With MACE-MPA-0 (machine-learned potential), we obtain for Fe3Mn6GeSi2 (space group P-3m1, trigonal) (-2.25% biaxial strain parallel to (0001)) an energy relative to the unstrained structure of 11.81 meV/atom and a mean biaxial stress (tension positive) of -7.723 GPa.
Calculations on GeSiO4 (space group Cm) (-1% biaxial strain in the (100) plane) with PET-MAD-S 1.6 (machine-learned potential) yield a volume per atom of 18.3 Å³ per atom.
Calculations on Al3B3N4Sb2 (space group Cm, monoclinic) with DFT (LDA) yield a volume per atom of 13.6 Å³ per atom.
Calculations on LiAgGa2 (space group Fm-3m, cubic) with SevenNet-l3i5 (machine-learned potential) yield a frequency of the lowest Γ-point optical mode (negative values denote imaginary frequencies) of 74.33 1/cm.
Calculations on FeMoPPb (space group Pm, monoclinic) with DFT-PBE yield a ΔH_f of 0.04 eV per atom.
With GFN1-xTB (tight binding), we obtain for ScGa3O6 (space group R3, rhombohedral) (remark: without LO-TO splitting) a highest-frequency Γ mode without LO–TO splitting of 591 1/cm.
With rev-vdW-DF2, we obtain for Si5C7 (space group Amm2, orthorhombic) a lattice parameter along the a axis of 6.840 angstrom, a cell length b of 2.837 angstrom, a c lattice constant of 16.36 angstrom, a mass per unit volume of 2.349 g cm⁻³, an average nearest-neighbor distance of 1.669 angstrom and a shortest C–X distance (X in the first shell) of 1.437 angstrom.
Calculations on Heusler MnRu2Si (space group Fm-3m, cubic) with SevenNet-l3i5 (machine-learned potential) (remark: not the ground state) yield a frequency of the lowest Γ-point optical mode (negative values denote imaginary frequencies) of 158.1 1/cm.
Calculations on YGaAl4N6 (space group Cm, monoclinic) (+4.5% biaxial strain parallel to (100)) with MACE-MPA-0 (machine-learned potential) yield a volume per atom of 12.5 Å³ per atom.
With DFT (LDA), we obtain for CsCl-type platinum manganese (remark: not the ground state) a volume per atom of 14.0 Å³ per atom. Experiment gives MnPt (P4/mmm) a volume of 14.66 Å³/atom (diffraction).
With B3LYP, we obtain for wurtzite boron nitride (P = 4 GPa) a theoretical bandgap energy of 7.28 eV. Experiment gives BN (hexagonal, P63/mmc) at ambient pressure a band gap of 6.4 eV (approximate).
Calculations on Co2FeMg (space group Fm-3m, cubic) with LDA (VWN) yield a net magnetization of 1.19 μB/atom.
Calculations on C54-titanium disilicide (-1.5% uniaxial strain parallel to [001]) with DFT-PBE yield a d_max from Ti to its first coordination shell of 2.783 angstrom and a ⟨ε_⊥⟩ of 0.226 %.
Calculations on Rb2MnOF4 (space group Cmcm, orthorhombic) with PBE+U yield a volume per atom of 18.8 Å³ per atom.
With rev-vdW-DF2, we obtain for SnReSe4 (space group P2/m, monoclinic) (remark: doubtful: the run may have ended in a false, metastable or unconverged electronic or spin state) a lattice parameter along the a axis of 5.576 angstrom, a cell length b of 3.623 angstrom, a c lattice constant of 6.903 angstrom, a mass per unit volume of 7.403 g cm⁻³, an average nearest-neighbor distance of 2.556 angstrom and a β (conventional cell) of 92.98 °.
Calculations on Mg3Al2O6 (space group R3m, rhombohedral) (+1.6% biaxial strain parallel to (0001)) with PBE+D3 yield an electron band mass of 0.34 m_e.